Computed values

Calculations on HgSe (R3m) with PET-MAD-S 1.6 (machine-learned potential) yield a lowest optical phonon at the zone centre (negative if imaginary) of 14.27 cm⁻¹. Calculations on FrCsPb2F6 (Fm-3m) (-2.4% biaxial strain in the (111) plane) with HSE yield a volume of 23 Å³ per atom. With r²SCAN, we obtain for famatinite (Cu3SbS4) (uniaxial strain ∥ [100]: +1%) (remark: without LO-TO splitting) a highest zone-center phonon frequency of 315 cm⁻¹. In the lab, Cu3SbS4 (I-42m) shows a highest zone-centre phonon of 340 cm⁻¹ (nanostructure, micro-Raman). Calculations on Ca2ZnSn (P4/mmm) with PET-OMat-S (machine-learned potential) yield an elastic constant C44 of 32.79 GPa, a Poisson's ratio (Hill average) of 0.204, a longitudinal speed of sound in a polycrystal of 4.074 km/s, a transverse speed of sound in a polycrystal of 2.484 km/s and an elastic Debye temperature of 272.4 K. Calculations on ordered PbSnSeTe0.5S0.5 (Pmm2) with GGA-PBEsol yield a highest zone-centre vibration of the computed cell of 184.8 cm⁻¹. With r2SCAN+SOC, we obtain for Lu2Rh3Ge (R-3m) a formation energy of -1.0 eV per atom. Calculations on Ge2PtS2Te (P3m1) with GGA-PBEsol yield a calculated band gap of 0.0 eV. With optB86b-vdW, we obtain for cadmoselite (CdSe) a calculated band gap of 0.5 eV. Measurements on it find a band gap of 1.7 eV (bulk). With PET-OMat-S (machine-learned potential), we obtain for ZnIn6SnN8 (P-42m) a formation energy of 0.1 eV per atom. Calculations on Ti3MoSi2 (P4/mmm) with LDA yield a density of states within about 0.2 eV of the Fermi level of 0.728 states/eV per atom. With vdW-DF-cx, we obtain for CoI3 (R-3) (remark: without LO-TO splitting) a highest zone-center phonon frequency of 243 cm⁻¹. With GGA-PBEsol, we obtain for SnSe2 (I-42d) (remark: doubtful: it relaxed to a cell whose proportions differ from the given one's by over 8%) a calculated band gap of 1.0 eV. As measured, SnSe2 (P-3m1) has a band gap of 1.0 eV (n-type). Calculations on BiSbGeO5 (Cm) (uniaxial strain ∥ [001]: +2.4%) with BEEF-vdW yield a volume of 16 Å³ per atom. With HSE, we obtain for Y2SH4 (R-3m) a mean electron effective mass of 0.49 electron masses. Calculations on La2TiNbGe2 (P-4m2) (+2% equibiaxial strain in (001), other strain components zero) with r2SCAN+D3(BJ)+SOC yield a density of states within about 0.2 eV of the Fermi level of 0.913 states/eV per atom, an energy relative to the unstrained cell of 10.07 meV/atom and a mean in-plane stress, positive in tension of 3.357 GPa. Calculations on La6Al2O (Fm-3m) (uniaxial strain ∥ [110]: +0.75%) with r2SCAN+SOC yield a density of states within about 0.2 eV of the Fermi level of 0.909 states/eV per atom, an energy relative to the unstrained cell of 0.319 meV/atom and a uniaxial stress, positive in tension of 0.476 GPa. Calculations on RhNiAl2 (P4/mmm) with r²SCAN yield a resistivity from phonons at 300 K (in the basal plane) of 8.649 μΩ cm, a resistivity from phonons at 300 K (along c) of 10.33 μΩ cm, an electron-phonon coupling constant λ of 0.251 and an electrons' mean free path at 300 K of 18.33 nm. Calculations on Ba2LaVO6 (Fm-3m) with DSH yield a calculated smallest direct gap of 3.896 eV. Calculations on GeSe2 (P63mc) (on the lattice of SnSe2) with rVV10 (remark: without LO-TO splitting) yield a highest zone-center phonon frequency of 225 cm⁻¹. With PET-OMat-S+D3(BJ) (machine-learned potential), we obtain for ordered Mg0.25Cd0.5Hg0.25S (Amm2) a bulk modulus of 58 GPa. With PET-OMat-S (machine-learned potential), we obtain for Y4Rh4PbSi3 (I4mm) a shear modulus (Hill average) of 52.52 GPa, a Young's modulus (Hill average) of 132.5 GPa, a highest zone-centre vibration of the computed cell of 323.4 cm⁻¹, an energy of mixing from YRhSi and YRhPb in the P4/nmm structure of 44.94 meV/atom, a Poisson's ratio (Hill average) of 0.261 and a longitudinal speed of sound in a polycrystal of 4.727 km/s. With HSE, we obtain for Ta8Si3Ge (P422) a lowest optical phonon at the zone centre (negative if imaginary) of 97.93 cm⁻¹. With r²SCAN, we obtain for MgCu2SiO3Se (Cm) a mean distance from the O site to its 4 nearest neighbours of 2.024 Å. Calculations on ZnIn2SnN4 (I-4) with MACE-MPA-0+D3(BJ) (machine-learned potential) yield a volume of 15 Å³ per atom.